Calculated properties

Formula & Symmetry & System & Theory & Remark & Result & measured \\
\hline
YLuTaAsO8 & I-4m2 & - & PET-OMAD-S (machine-learned potential) & - & isotropic shear modulus μ (Hill approximation) 39.68 GPa; Hill-averaged Young's modulus 107.0 GPa; elastic stiffness coefficient c11 190.7 GPa; elastic stiffness coefficient c12 55.83 GPa; elastic stiffness coefficient c13 82.79 GPa; elastic stiffness coefficient c33 260.2 GPa & - \\
CuAl3 & P4/nmm & - & r2SCAN & - & density of electronic states g(E) within roughly 0.2 eV on either side of the Fermi level 0.317 states/eV per atom & - \\
Zn2As & P4/nmm & - & LDA & - & density of electronic states g(E) within roughly 0.2 eV on either side of the Fermi level 0.324 states/eV per atom & - \\
intermetallic Ti3In & Fmmm & - & r2SCAN & - & V/N 18.0 Å3/atom & - \\
AgInS2 & C2/m & - & r2SCAN+D3(BJ)-ATM & - & average ε∞ 6.265; zero-frequency electronic refractive index (directional average) 2.503 & AgInS2 (chalcopyrite, I-42d): refractive index 2.5 \\
ordered K0.75Rb0.25F & Cmmm & - & PBEsol & - & V/N 19.5 Å3/atom & - \\
CuAl2-type Ta2Ni & I4/mcm & biaxially strained by -3% in the (001) plane & EAM (force field) & - & wavenumber of the lowest-lying optical phonon at the Brillouin zone centre (negative if imaginary) 61.81 cm^-1 & - \\
HfZrSiP & R3m & on the lattice of HfZrAsP & LAK & - & density of electronic states g(E) within roughly 0.2 eV on either side of the Fermi level 0.602 states/eV per atom; mean Fermi speed 3.217 10⁵ m/s & - \\
lanthanum ruthenium silver carbide La2RuAgC & P4/mmm & - & HISS & - & theoretical energy gap 0.00 eV & - \\
AgSb3O6 & P2/m & - & MS-B86bl & - & V/N 16.1 Å3/atom & - \\
titanium oxide Ti6O & P-31m & - & PBEsol & - & 300 K lattice-scattering resistivity in the basal plane 95.91 micro-ohm cm; e-ph resistivity at 300 K (I ∥ c) 36.55 micro-ohm cm; λe-ph 0.359; electronic MFP λe (T = 300 K) 3.193 nm & - \\
In4N2PAs & I-4 & biaxially strained by +1.5% in the (001) plane & LDA & - & theoretical energy gap 0.00 eV & - \\
scandium gallium aluminum nitride Sc3GaAlN5 & R3m & under uniaxial strain of +1.5% in the [0001] direction & HSE06 & - & theoretical energy gap 3.37 eV & - \\
gamma-MgH2 & Pbcn & started as Pca21 & HSE06+BSE & - & lowest direct exciton binding energy 0.456 eV; refractive index at 589 nm including excitonic effects 2.130 & MgH2 (alpha, rutile type, P42/mnm): refractive index 1.95 (at 589.3 nm, in the basal plane, optical measurement) \\
NbCo2Zn & Fm-3m & - & PBEsol & - & V/N 12.5 Å3/atom & - \\
intermetallic Nb2Mo & Cmcm & - & PBEsol & without LO-TO splitting & highest Γ-point phonon frequency 257 cm^-1 & - \\
intermetallic TaRu3 & I4/mmm & - & PBEsol & - & theoretical energy gap 0.00 eV & - \\
intermetallic Hf3Ru2Co & P4/mmm & - & PET-OMat-S (machine-learned potential) & without LO-TO splitting & highest Γ-point phonon frequency 201 cm^-1 & - \\
sodium cadmium zirconium oxide Na2CdZrO4 & I-4 & - & MACE-MPA-0 (machine-learned potential) & - & elastic stiffness coefficient c44 30.43 GPa; polycrystalline Poisson's ratio ν (Hill average) 0.349; speed of sound (longitudinal, polycrystalline) 4.349 km s⁻¹; transverse acoustic velocity vT in polycrystalline form 2.092 km s⁻¹; Debye temperature ΘD from the average sound velocity 273.6 K & - \\
Y6PdPtAg4 & I4/mmm & - & r2SCAN+SOC & - & density of electronic states g(E) within roughly 0.4 eV on either side of the Fermi level 0.658 states/eV per atom; enthalpy of mixing ΔH_mix from the P4/mmm end members Y3PdAg2 and Y3PtAg2 -3.389 meV/atom & - \\
TaAlSeCl4 & C2 & - & r2SCAN & - & V/N 30.0 Å3/atom & - \\
CuGaSTe & I2_12_12_1 & - & HSE06 & - & unit-cell parameter a 5.677 Å; cell parameter along the b axis 5.775 Å; c lattice constant 11.26 Å; volumetric mass density 5.269 g/cm^3; average distance from each atom to its closest neighbor 2.415 Å; mean S–neighbor distance (4 nearest neighbors) 2.361 Å & - \\
Sr2YSbO6 & C2/m & - & HSE06 & - & V/N 14.0 Å3/atom & - \\
Pb2PtSeS2 & C2/c & - & MACE-MPA-0 (machine-learned potential) & - & formation energy from the elements -0.33 eV/atom & - \\